BaFe2F8 (C2, no. 5); DD-r2SCANH; calculated widest gap near the Fermi level 7.563 eV; calculated gap between filled and empty levels 7.563 eV; largest spin moment on one atom 4.310 μB
Cd7HgSe7Te (P3m1), neutral Se vacancy (site 5 of 7), 48-atom cell; HSE12; calculated widest gap near the Fermi level 1.014 eV; calculated gap between filled and empty levels 1.014 eV
LaOH (F-43m, no. 216); DD-RSH-CAM; calculated widest gap near the Fermi level 5.695 eV; calculated gap between filled and empty levels 5.695 eV
Zn2STe (Cm, no. 8), neutral vacancy on the Zn sublattice (V(Zn)) (site 5 of 6), 36-atom cell; r2SCAN0; calculated widest gap near the Fermi level 1.523 eV; calculated gap between filled and empty levels 0.000 eV; net spin moment of the cell 0.000 μB; largest spin moment on one atom 0.056 μB; vs expt.: undoped ZnS0.5Te0.5 (alloy): band gap 2.36 eV
CoPSe (Pca21, no. 29), Si atom occupying a P lattice site (Si(P)), 1 in 8; HSE06; calculated widest gap near the Fermi level 1.443 eV; calculated gap between filled and empty levels 0.000 eV
Cu2GaAlS2Se2 (C2, no. 5); HSE06; calculated widest gap near the Fermi level 2.177 eV; calculated gap between filled and empty levels 2.177 eV
TaPO5 (P4/nmm), Ge substituting for P, 1 in 8; MS0; calculated widest gap near the Fermi level 4.213 eV; calculated gap between filled and empty levels 0.000 eV
SrAg2Te2 (I4/mmm), neutral Ag vacancy, 25-atom cell; r2SCAN; calculated widest gap near the Fermi level 1.138 eV; calculated gap between filled and empty levels 0.000 eV
6H-SiC (P63mc, no. 186), Ge atom occupying a C lattice site (Ge(C)) (site 3 of 3), 1 in 24; DD-PBE0; calculated widest gap near the Fermi level 1.141 eV; calculated gap between filled and empty levels 1.141 eV; vs expt.: undoped SiC (α (mainly 6H), P63mc): band gap 2.86 eV (298 K)
N2S3Cl2, As atom occupying a S lattice site (As(S)) (site 3 of 3) in a sheet, 1 in 15; PBEsol (remark: doubtful); calculated widest gap near the Fermi level 0.758 eV
ThOPo (P4/nmm, no. 129); HSE06; calculated widest gap near the Fermi level 1.060 eV; calculated gap between filled and empty levels 1.060 eV
wurtz-stannite Cu2HgSiSe4; HSE06; calculated widest gap near the Fermi level 1.068 eV; calculated gap between filled and empty levels 1.068 eV
stishovite (SiO2) (P42/mnm), Pt substituting for Si, 1 in 16; PBEsol; calculated widest gap near the Fermi level 2.974 eV; calculated gap between filled and empty levels 2.974 eV; vs expt.: undoped SiO2 (P42/mnm): optical gap 8.75 eV (single crystal, 290 K, optical absorption threshold)
Ba2La2ZnW2O12 (R-3, no. 148), Ta atom occupying a W lattice site (Ta(W)), 1 in 4; PBE0; calculated widest gap near the Fermi level 4.230 eV; calculated gap between filled and empty levels 0.000 eV; net spin moment of the cell 1 μB; largest spin moment on one atom 0.178 μB; vs expt.: undoped Ba2La2ZnW2O12 (R-3): band gap 3.75 eV (powder, diffuse reflectance)
Ca2Ga2O5 (Ima2, no. 46); HSE06; calculated widest gap near the Fermi level 4.034 eV; calculated gap between filled and empty levels 4.034 eV
Cd3HgS4 (P-4m2, no. 115); r2SCAN0; calculated widest gap near the Fermi level 2.509 eV; calculated gap between filled and empty levels 2.509 eV
In7P6Sb (P1, no. 1); r2SCAN; calculated widest gap near the Fermi level 0.467 eV; calculated gap between filled and empty levels 0.467 eV
Pb6CdTe7 (I4/mmm, no. 139); LC-ωPBE; calculated widest gap near the Fermi level 4.549 eV; calculated gap between filled and empty levels 4.549 eV
TiSi3O8 (P3, no. 143); HSE06; calculated widest gap near the Fermi level 6.128 eV; calculated gap between filled and empty levels 6.128 eV
InGaZnO4 (R3m, no. 160), Mn atom occupying a Ga lattice site (Mn(Ga)), 1 in 4; HISS; calculated widest gap near the Fermi level 4.151 eV; calculated gap between filled and empty levels 4.151 eV; net spin moment of the cell 4 μB; largest spin moment on one atom 3.469 μB; vs expt.: undoped InGaZnO4 (R-3m): band gap 3.27 eV (powder, optical gap)
KCrS2O8 (P-3, no. 147), F atom occupying an O lattice site (F(O)) (4-fold site), 1 in 24; GW (G₀W₀@r2SCAN); calculated widest gap near the Fermi level 2.841 eV
CrPO4F (C2/c, no. 15), neutral P self-interstitial (P(i)), 28-atom cell; r2SCAN (remark: doubtful); calculated widest gap near the Fermi level 1.179 eV; calculated gap between filled and empty levels 1.179 eV
YSc6N7 (Immm, no. 71), S atom occupying a N lattice site (S(N)) (site 4 of 4), 1 in 14; r2SCAN; calculated widest gap near the Fermi level 0.440 eV; calculated gap between filled and empty levels 0.000 eV
chalcopyrite CdSiAs2, N atom occupying an As lattice site (N(As)), 1 in 16; r2SCANh; calculated widest gap near the Fermi level 1.222 eV; calculated gap between filled and empty levels 1.222 eV; vs expt.: undoped CdSiAs2 (chalcopyrite, I-42d): band gap 1.55 eV
YVO4 (I41/amd), Ta substituting for Y, 1 in 6; MS-PBEl; calculated widest gap near the Fermi level 2.692 eV; calculated gap between filled and empty levels 0.000 eV; vs expt.: undoped YVO4 (I41/amd): band gap 3.8 eV
antiperovskite Rb3AuO (Pm-3m, no. 221), Cd atom occupying an Au lattice site (Cd(Au)), 1 in 7; HSE06; calculated widest gap near the Fermi level 0.844 eV; calculated gap between filled and empty levels 0.000 eV
H2MnOCl2 (Pnma, no. 62); HLE17; calculated widest gap near the Fermi level 3.543 eV; calculated gap between filled and empty levels 3.543 eV
Si7CGe6 (R3), neutral F interstitial, 28-atom cell; HSE06 (remark: doubtful); calculated widest gap near the Fermi level 0.991 eV; net spin moment of the cell 0.000 μB; largest spin moment on one atom 0.000 μB
alpha-Zn3P2 (P42/nmc, no. 137), vanadium atom occupying a Zn lattice site (site 3 of 3), 1 in 24; r2SCANh; calculated widest gap near the Fermi level 0.827 eV; calculated gap between filled and empty levels 0.827 eV; net spin moment of the cell 3 μB; largest spin moment on one atom 2.329 μB; vs expt.: undoped Zn3P2 (P42/nmc): band gap 1.5 eV
Cs2SeF4Cl2 (I4/m, no. 87); HSE06; calculated widest gap near the Fermi level 3.948 eV; calculated gap between filled and empty levels 3.948 eV
antifluorite Mg2Ge; HSE06; calculated widest gap near the Fermi level 0.518 eV; calculated gap between filled and empty levels 0.518 eV; vs expt.: band gap 0.54 eV (polycrystal)
BaCu3O4 (Cmmm, no. 65); r2SCAN+rVV10; calculated widest gap near the Fermi level 0.479 eV; calculated gap between filled and empty levels 0.479 eV